Calculated properties

Within MACE-MPA-0 (machine-learned potential), D019 Fe$_{3}$Ga is found to have a volume of 12.2 Å^3/atom. In the lab, Fe3Ga (Pm-3m) shows a volume of 12.67 Å³/atom (diffraction).
orthorhombic AgGaS$_{2}$ was studied in r2SCAN meta-GGA, where its volume equals 21.6 Å^3/atom. In experiments on AgGaS2 (I-42d), the volume is 21.30 Å³/atom (diffraction).